{"formula": "wurtzite gallium nitride", "case": "+2% (10-10) biaxial strain", "xc": "r2SCAN", "theoretical electronic band gap [eV]": 2.0, "observed": "unstrained GaN (wurtzite, P63mc): band gap 3.4 eV (at Γ)"}
{"formula": "ordered Sc2Te0.5Se2.5", "sg": "C2, monoclinic", "xc": "AM05", "theoretical electronic band gap [eV]": 0.8}
{"formula": "PtRh5", "sg": "P4/mmm, tetragonal", "case": "fixed Pd5Pt cell", "xc": "TPSS", "theoretical electronic band gap [eV]": 0.0}
{"formula": "Mo4C3Si", "sg": "Pmm2, orthorhombic", "xc": "HSE06", "theoretical electronic band gap [eV]": 0.0}
{"formula": "CaCdBr2", "sg": "R-3m", "xc": "GW (G₀W₀@HSE06)", "theoretical electronic band gap [eV]": 3.6}
{"formula": "aluminum monoxycarbide (Al2CO)", "sg": "R-3m, rhombohedral", "xc": "SCAN+rVV10", "theoretical electronic band gap [eV]": 1.2}
{"formula": "K2PdBr4", "sg": "I4/mmm", "xc": "DSH", "theoretical electronic band gap [eV]": 4.5, "observed": "K2PdBr4 (P4/mmm): optical gap 1.82 eV (single crystal, 8 K, optical absorption)"}
{"formula": "lanthanum oxybromide (LaOBr)", "sg": "P4/nmm, tetragonal", "xc": "LDA+SOC", "theoretical electronic band gap [eV]": 3.3, "observed": "optical gap 5.35 eV (powder, diffuse reflectance edge)"}
{"formula": "Sb2SSeTe", "sg": "P21/m, monoclinic", "case": "+3% (010) biaxial strain", "xc": "HSEsol", "theoretical electronic band gap [eV]": 0.7}
{"formula": "AlIr2HfCa", "sg": "I-4m2, tetragonal", "xc": "HSE06", "theoretical electronic band gap [eV]": 0.0}
{"formula": "Ta4NbBi", "sg": "Amm2", "xc": "HSE06", "theoretical electronic band gap [eV]": 0.0}
{"formula": "delafossite silver indium oxide", "case": "ε_[1-100] = -1.2%, uniaxial", "xc": "HSE06", "theoretical electronic band gap [eV]": 1.6, "observed": "unstrained AgInO2 (R-3m): band gap 2.0 eV"}